DFT-PBE run on Ge2Si [P3m1] finished: volume = 22.6 A^3/atom
DFT-PBE run on wurtzite cadmium sulfide finished: volume = 25.9 A^3/atom [lab value: volume 25.12 Å³/atom (diffraction)]
DFT-PBE run on Co2AgCu2 [R-3m], +1.2% biaxial strain in the (0001) plane finished: volume = 13.0 A^3/atom
DFT-PBEsol run on copper indium oxide (CuIn2O4) [Fd-3m] finished: volume = 12.6 A^3/atom [lab value: CuIn2O4 (I4/mmm): volume 13.51 Å³/atom (diffraction)]